First-principles data

At the HSE06@PBE level, cubic LiNaSiH6 (No. 216) (-0.5% uniaxial strain along [111]) shows a theoretical band gap of 2.51 eV.

According to r2SCAN, tetragonal Cu2CaBaSe4 (No. 123) (on the lattice of SrCaCu2Se4) has a density of states within about 0.2 eV of the Fermi level of 0.303 states/eV per atom.

According to PBEsol, monoclinic NbInO2S2 (No. 4) (+1.6% biaxial strain in the (001) plane, other dimensions held) has an energy relative to the unstrained cell of 4.298 meV/atom and a mean in-plane stress, positive in tension of 2.899 GPa.

According to PBE+D3(BJ), hexagonal SbTe (No. 194) has a mean Fermi velocity of 5.143 10⁵ m/s and an energy relative to the P-3m1 structure of 389.7 meV/atom.

At the GFN1-xTB (tight binding) level, cubic Ag3NaCl4 (No. 215) shows a volume of 26.8 Å³ per atom.

At the PBEsol level, Al2FeO4 spinel shows a volume of 9.6 Å³ per atom. As measured, it has a volume of 9.69 Å³/atom (diffraction).

At the PBEsol level, trigonal HgCd3Se3Te (No. 156) shows a density of 6.276 g/cm³, a mean distance to the nearest neighbour of 2.665 Å, a lattice constant a of 4.386 Å, a lattice constant c of 14.33 Å and a mean distance from the Hg site to its 4 nearest neighbours of 2.738 Å.

According to SevenNet-l3i5 (machine-learned potential), hexagonal WHfN2 (No. 187) (remark: doubtful: it relaxed to a cell whose proportions differ from the given one's by over 8%) has a shear modulus (Hill average) of 80.13 GPa, a Young's modulus (Hill average) of 223.8 GPa, an elastic constant C11 of 416.4 GPa, an elastic constant C12 of 285.0 GPa, an elastic constant C13 of 353.4 GPa and an elastic constant C33 of 530.1 GPa.

At the optB88-vdW level, TaNbRu2 (P4/mmm) (-0.8% biaxial strain in the (001) plane) shows a theoretical band gap of 0.00 eV.

At the PBE+D3(BJ) level, orthorhombic AlOF (No. 59) shows a static dielectric constant of 6.2.

At the LDA level, hcp In (started as hcp) (remark: doubtful) shows a mean Fermi velocity of 13.98 10⁵ m/s.

According to PBEsol, CPb3 (Pm) (-1.2% uniaxial strain along [100]) has a density of states within about 0.4 eV of the Fermi level of 0.382 states/eV per atom, an energy relative to the unstrained cell of 0.276 meV/atom and a uniaxial stress, positive in tension of -0.234 GPa.

At the rigid-ion Morse (force field) level, trigonal Ti2SnSr3O9 (No. 164) shows a shear modulus (Hill average) of 93.83 GPa, a Young's modulus (Hill average) of 236.4 GPa, an elastic constant C11 of 299.1 GPa, an elastic constant C12 of 102.7 GPa, an elastic constant C13 of 89.59 GPa and an elastic constant C33 of 312.2 GPa.

According to PBEsol, tetragonal NiPt2Fe2 (No. 107) (on the lattice of Fe2Co2Ni) has a theoretical band gap of 0.00 eV.

According to rev-vdW-DF2, trigonal PbSiCSn (No. 156) has a formation energy of 0.32 eV per atom.

According to rVV10, orthorhombic ordered W0.25Mo0.75Te2 (No. 44) (-0.8% biaxial strain in the (010) plane) has an energy relative to the unstrained cell of 1.481 meV/atom and a mean in-plane stress, positive in tension of -1.129 GPa.